Simulation summary

| Compound | Symmetry | Case | Method | Remark | Result | experiment |
|---|---|---|---|---|---|---|
| In2NSb | R3m | (11-20) surface, 7.8 Å film | PBEsol | - | density of states within about 0.2 eV of the Fermi energy 0.156 states/eV per atom | - |
| Ti2SiGe (010) | #187 | 3.5 Å film | PBE | doubtful | density of states within about 0.2 eV of the Fermi energy 0.439 states/eV per atom | - |
| AlCoNi (110) | #216 | 3.9 Å film | PBE | - | density of states within about 0.2 eV of the Fermi energy 1.284 states/eV per atom; spin polarization near E_F -60.37 %; largest single-site spin moment (m_max) 1.337 μ_B | - |
| Cu3Ni2 | #71 | - | PBEsol | - | density of states within about 0.2 eV of the Fermi energy 0.926 states/eV per atom; spin polarization near E_F -44.09 %; largest single-site spin moment (m_max) 0.252 μ_B | - |
| Pt | Fm-3m | (110) surface, 8.4 Å film | r2SCAN | - | density of states within about 0.2 eV of the Fermi energy 1.946 states/eV per atom | - |
| C40 niobium disilicide (0001) | #180 | 4.4 Å film | PBEsol | - | density of states within about 0.2 eV of the Fermi energy 0.706 states/eV per atom | - |
| chromium mononitride (11-20) | #187 | 5.3 Å film | PBEsol | doubtful | density of states within about 0.2 eV of the Fermi energy 0.810 states/eV per atom | - |
| Zr2HfN3 (10-10) | #164 | 5.5 Å film | PBEsol | - | density of states within about 0.2 eV of the Fermi energy 0.503 states/eV per atom | - |
| Fe2PBr | #99 | - | LDA | - | density of states within about 0.2 eV of the Fermi energy 0.601 states/eV per atom; mean magnitude of the group velocity on the Fermi surface 2.817 10⁵ m/s; spin polarization near E_F -14.23 %; largest single-site spin moment (m_max) 2.371 μ_B | - |
| Ni2In-type CoMnGe | - | - | optB86b-vdW | - | density of states within about 0.2 eV of the Fermi energy 0.788 states/eV per atom; spin polarization near E_F -11.18 %; largest single-site spin moment (m_max) 2.644 μ_B | ordered moment 2.4 μB (hexagonal Ni2In-type, for Mn, NMR) |
| TiZrN (100) | #65 | 10.4 Å film | r2SCAN+SOC | - | density of states within about 0.2 eV of the Fermi energy 0.575 states/eV per atom | - |
| NbTiB2 (010) | #38 | 4.9 Å film | r2SCAN+rVV10+SOC | - | density of states within about 0.2 eV of the Fermi energy 0.917 states/eV per atom | - |